First-principles data

CeZrO2S2 (R3m) was studied in PBE+D3(BJ), where its calculated bandgap energy equals 1.11 eV. Within HSE06@PBE, In2SeS (P63mc) is found to have a calculated bandgap energy of 1.25 eV. ordered InAl0.5Ga0.5O3 (R3) was studied in HSE06@PBE, where its calculated bandgap energy equals 3.67 eV. Within optB88-vdW, Ta3W3C5 (Cm) is found to have a calculated bandgap energy of 0.00 eV. A (10-10)-oriented slab of aluminum (about 7 Å thick, with nickel in place of the outermost aluminum) was studied in DFT (PBE), where its calculated bandgap energy equals 0.00 eV. A (110)-oriented surface of MgAg (Pm-3m) (6.9 Å slab) was studied in revPBE, where its calculated bandgap energy equals 0.00 eV. In experiments on bulk MgAg (Pm-3m), the band gap is 0 eV (metallic, no gap). Within GW (G0W0 from PBE), zinc-blende BP (F-43m) is found to have a calculated bandgap energy of 1.92 eV. When BP (F-43m) is measured, the band gap is 2.0 eV (300 K). hexagonal delafossite ScCuO2 was studied in hybrid DFT (HSE06), where its calculated bandgap energy equals 3.77 eV. Experimentally, ScCuO2 (phase not stated) has an optical gap of 3.3 eV.